With MACE-MPA-0 (machine-learned potential), we obtain for CdSc2O4 [Fd-3m] (on the lattice of CdGa2O4) (remark: without LO-TO splitting) an ω_max(Γ) of 719 cm-1.
With PBEsol, we obtain for Hf2NbTaSi4 [Pmmm] (at 12 GPa) a density of states N(E) averaged over approximately EF ± 0.2 eV of 0.476 states/eV per atom.
With PBEsol, we obtain for the tin silicide Sn3Si5 [#156] a calculated band-gap energy of 0.00 eV.
Calculations on germanium diselenide [#164] with rev-vdW-DF2 (remark: without LO-TO splitting) yield an ω_max(Γ) of 264 cm-1.
Calculations on the zirconium platinum sulfide ZrPtS4 [#10] (uniaxial strain ε = +2% along [001]) with GW (G0W0@PBE) yield a calculated direct band gap of 1.330 eV.
With AM05, we obtain for Sc2La intermetallic [#227] a density of states N(E) averaged over approximately EF ± 0.2 eV of 3.512 states/eV per atom.
With PBEsol, we obtain for the hafnium zirconium niobium nitride HfZr2Nb2N5 [#8] (uniaxial strain ε = +3% along [010]) an a-axis lattice constant of 10.37 angstrom, a length of lattice vector b of 3.251 angstrom, a c-axis lattice parameter of 7.714 angstrom, a crystal density of 9.027 g/cm^3, a mean nearest-neighbor separation of 2.191 angstrom and a shortest Hf–neighbor distance in the first coordination shell of 2.158 angstrom.
Calculations on NaLiMn3O6 [C2] (+1% uniaxial strain along [100]) with CHGNet 0.3.0 (machine-learned potential) yield a mean atomic volume of 11.3 Å³ per atom.
With r2SCAN, we obtain for Ni3Cd3Te4 [Pm] (remark: doubtful: it includes the strain energy of another functional's geometry) an E_form of -0.15 eV atom⁻¹.
With revPBE+D3(BJ), we obtain for MgSnO2 [P21/m] (+1% uniaxial strain along [010], other dimensions held) a calculated band-gap energy of 1.65 eV.
Calculations on Ruddlesden–Popper Sr3V2O7 (uniaxial strain ε = -2% along [001]) with PET-OMAD-S (machine-learned potential) yield a mean atomic volume of 11.9 Å³ per atom.
Calculations on 3R-tungsten disulfide [#160] (pressure: 1 GPa) with LDA yield a mean atomic volume of 16.8 Å³ per atom. Experimentally, WS2 (R3m) at ambient pressure has a volume of 17.74 Å³/atom (diffraction).